When monoclinic Bi3IrI2 in C2/m is calculated with r2SCAN+rVV10, the formation energy per atom is -0.22 eV atom⁻¹.
When ScTeCl in Pmmn is calculated with DFT-PBE, the mass density is 3.56 g/cm^3, the decomposition energy ΔE_d (compound minus competing phases) is 29 meV atom⁻¹ and the cohesive energy of the solid is 4.28 eV atom⁻¹.
We ran DFT-r2SCAN on hexagonal KCaAs in P6_3/mmc and found that its mass density is 3.16 g/cm^3, its decomposition energy ΔE_d (compound minus competing phases) is 101 meV atom⁻¹ and its cohesive energy of the solid is 2.87 eV atom⁻¹.
When tetragonal Cs2Na2PbTe4 in P4_2/mcm is calculated with DFT-r2SCAN, the mass density is 4.20 g/cm^3, the decomposition energy ΔE_d (compound minus competing phases) is 75 meV atom⁻¹ and the cohesive energy of the solid is 2.61 eV atom⁻¹.
When hexagonal ordered Ti3Ga0.5Al0.5 in P-6m2 is calculated with DFT-PBE, the net spin moment is 0.00 μ_B/atom.
When double perovskite Ca2CrSbO6 is calculated with r2SCAN+U, the maximum atomic magnetic moment μ_max is 2.44 Bohr magnetons, the magnetisation μ_0M is 0.30 T and the energy of the lowest non-ferromagnetic order relative to the ferromagnetic state is 2 meV per magnetic atom. Measurements on it find an ordered moment of 2.6 μB (for Cr, low-temperature neutron powder diffraction) and a saturation moment per atom of 0.236 μB (powder, 5 K, magnetometry).
We ran DFT-PBE on tetragonal Cs5CrS4 in P4_2/nmc and found that its maximum atomic magnetic moment μ_max is 2.43 Bohr magnetons, its magnetisation μ_0M is 0.00 T and its energy of the lowest non-ferromagnetic order relative to the ferromagnetic state is -1 meV per magnetic atom.
When tetragonal ordered CoGa0.5Al0.5 in P4/mmm is calculated with DFT-r2SCAN, the maximum atomic magnetic moment μ_max is 0.64 Bohr magnetons, the magnetisation μ_0M is 0.00 T, the absolute spin polarisation at the Fermi level is 0.0 % and the energy of the lowest non-ferromagnetic order relative to the ferromagnetic state is -34 meV per magnetic atom.
We ran DD-r2SCANH with spin-orbit coupling on cubic potassium hexafluorobismuthate in Fm-3m and found that its lowest direct band-to-band transition energy minus band gap in DD-r2SCANH is 0.13 eV.
We ran r2SCAN+rVV10 on monoclinic silver orthovanadate and found that its bulk modulus B_0 is 78 GPa.
When KAlTe2 in I-42d is calculated with HSEsol, the theoretical E_g^dir is 2.99 eV, the mass density is 3.78 g/cm^3 and the decomposition energy ΔE_d (compound minus competing phases) is 39 meV atom⁻¹.
When orthorhombic VMnP in Pnma is calculated with DFT-r2SCAN, the spin polarisation of the current along its most favourable direction is 20 %, the maximum altermagnetic splitting ΔE_max is 0.41 eV, the mean altermagnetic spin-splitting energy ⟨ΔE⟩ is 0.080 eV and the energy of the lowest non-altermagnetic order relative to the lowest altermagnetic order is 11.1 meV per magnetic atom.
We ran PBEsol+DMFT at 600 K, paramagnetic on monoclinic MnTaO3F in P2_1 (double counting: following, kelvin: 600) and found that its PM-state E_gap (DMFT) is 3.0 eV, its largest screened local moment along one axis from paramagnetic DMFT is 4.9 Bohr magnetons and its largest equal-time local moment along one axis in DMFT is 4.87 Bohr magnetons.
When rhombohedral CoRuO3 in R-3 is calculated with r2SCAN+U, the formation energy per atom is -1.22 eV atom⁻¹.
When triclinic AgMnF4 in P-1 is calculated with r2SCAN+U, the average volume per atom is 14.3 Å³ per atom.
We ran DFT (LDA) on triclinic Sr2Hf2Ta2O11 in P-1 (compare: mixture) and found that its DFT-LDA bandgap E_g is 3.47 eV.
When tetragonal CeOs4B4 in P4_2/n is calculated with DFT-r2SCAN, the bulk modulus B_0 is 272 GPa.
When monoclinic Au8In4Al7 in Pm is calculated with DFT-r2SCAN, the average volume per atom is 20.7 Å³ per atom.
We ran DFT-HSE06 on tetragonal potassium tetrafluoroaluminate in P4/mbm and found that its theoretical E_g^dir is 9.57 eV.
We ran DFT-r2SCAN on Au2GaSn in P-6m2 and found that its mass density is 11.58 g/cm^3, its decomposition energy ΔE_d (compound minus competing phases) is 36 meV atom⁻¹, its cohesive energy of the solid is 3.37 eV atom⁻¹ and its density of states at the Fermi energy is 0.29 per eV per atom.
We ran r2SCAN+rVV10 on rhombohedral Fr4TlBr5 in R-3m and found that its average volume per atom is 46.7 Å³ per atom.
When LiScBr3 in P-6c2 is calculated with HSEsol, the average volume per atom is 24.3 Å³ per atom.
We ran DFT-PBE on tetragonal LiBSe2 in I-42d and found that its formation energy per atom is -0.56 eV atom⁻¹.
When LiMnSi2O6 in Cmce is calculated with r2SCAN+U+rVV10, the mass density is 3.33 g/cm^3 and the decomposition energy ΔE_d (compound minus competing phases) is 49 meV atom⁻¹.
We ran r2SCAN+rVV10 on monoclinic Fr2CdSnPo4 in C2/c and found that its net spin moment is 0.00 μ_B/atom.
We ran DFT-r2SCAN on MnRhSi in Ima2 and found that its theoretical E_g is 0.00 eV.
When monoclinic Y3Cu3O7 in Cm is calculated with DFT-r2SCAN (remark: the magnetic order is undecided), the maximum atomic magnetic moment μ_max is 0.43 Bohr magnetons, the magnetisation μ_0M is 0.00 T and the energy of the lowest non-ferromagnetic order relative to the ferromagnetic state is 0.0 meV per magnetic atom.
We ran r2SCAN+U on triclinic CuNiF6 in P-1 (remark: the magnetic order is undecided) and found that its net spin moment is 0.00 μ_B/atom.
We ran DFT-r2SCAN on monoclinic Ti2SnO6 in P2_1/c and found that its net spin moment is 0.00 μ_B/atom.
We ran DFT-HSE06 on tetragonal Bi2Th3O8I2 in I4mm and found that its theoretical E_g^dir is 2.96 eV.
We ran DFT-PBE on A15 Ti3Sb and found that its average volume per atom is 17.8 Å³ per atom. Experiment gives Ti3Sb (Pm-3n) a volume of 17.76 Å³/atom (diffraction).
When cubic CsTl2ScCl6 in F-43m is calculated with r2SCAN+rVV10, the formation energy per atom is -1.95 eV atom⁻¹.